First-principles data

L12 Ni3Co (space group Pm-3m), +2.4% biaxial strain in the (001) plane, other dimensions held by SOGGA => DOS within ~0.2 eV of E$_F$ 1.596 states/eV per atom, average electron speed at the Fermi level 2.099 10⁵ m/s, DOS spin polarization near E$_F$ -80.05 %, highest spin moment of any atom 1.719 Bohr magnetons, E$_{strain}$ 17.85 meV/atom, direction-averaged in-plane stress σ$_{ip}$ (positive for tension) 10.97 GPa; vs measured: unstrained Ni3Co (Fm-3m): ordered moment 1.9 μB (for Co, neutron diffraction)
hcp cadmium (space group P6$_3$/mmc), at a pressure of 3 GPa by SOGGA => mean atomic volume 19.8 Å³/atom; vs measured: Cd (P63/mmc) at ambient pressure: volume 21.59 Å³/atom (diffraction)
Ba$_2$AlTaO$_6$ (barium aluminum tantalate) (space group Fm$\bar{3}$m) by DFT-r2SCAN => mean atomic volume 12.7 Å³/atom
Pb$_3$Mg$_2$S$_3$Se$_2$ (space group R$\bar{3}$m), under biaxial strain of +2% in the (10$\bar{1}$0) plane by MACE-MPA-0 (machine-learned potential) => E$_{strain}$ 5.141 meV/atom, direction-averaged in-plane stress σ$_{ip}$ (positive for tension) 1.657 GPa
HgMg$_5$S$_2$Te$_4$ (space group P3m1) by DFT (LDA) => average electron effective mass 0.11 m_e
hcp cobalt, +1% [1$\bar{1}$00] uniaxial strain by DFT-PBEsol => mean transverse normal strain -0.261 %
PdTi$_2$Sb$_3$ (space group P$\bar{4}$m2) by AM05 => DOS within ~0.2 eV of E$_F$ 0.769 states/eV per atom
TiSi2-type titanium digermanide by MS-PBEl => DOS within ~0.2 eV of E$_F$ 0.350 states/eV per atom